Computed values

We ran DFT (PBEsol) on RbIBr6 in P-1 and found that its volume is 37 A^3/atom.
When Ag2HgSnS2Se2 in Amm2 is calculated with PET-OMat-S (machine-learned potential), the volume is 27 A^3/atom.
We ran vdW-DF2 on Sb2SSeTe in C2/m (biaxially strained by -2% in the (100) plane) and found that its volume is 32 A^3/atom.
Experiment gives C2H10N2O5 (P21212) at ambient pressure a volume of 8.30 Å³/atom (diffraction). When oxammite (C2H10N2O5) (pressurized to 2 GPa) is calculated with r2SCAN+D3(BJ), the volume is 7 A^3/atom.
When BaOsF6 in R-3 is calculated with SevenNet-l3i5 (machine-learned potential), the volume is 15 A^3/atom.
When potassium ferrate(VI) (K2FeO4) in Cmcm is calculated with PET-OMat-S (machine-learned potential), the volume is 19 A^3/atom.
When HfIrAu in Cmcm is calculated with r2SCAN+rVV10, the volume is 17 A^3/atom.
We ran DFT (r2SCAN) on BaSrZnBi2 in Cmc2_1 and found that its volume is 36 A^3/atom.
When Cr7Sn in Pm-3 is calculated with r2SCAN+rVV10, the volume is 13 A^3/atom.
We ran PET-OMat-S (machine-learned potential) on ordered MgMnS1.5Se0.5 in R-3m (remark: not the ground state) and found that its volume is 18 A^3/atom.
When Sc2Ti2O7 in Fd-3m is calculated with MACE-MPA-0 (machine-learned potential), the volume is 11 A^3/atom.
When Mg4Te2I3Br in Cm is calculated with PBEsol+D3, the volume is 29 A^3/atom.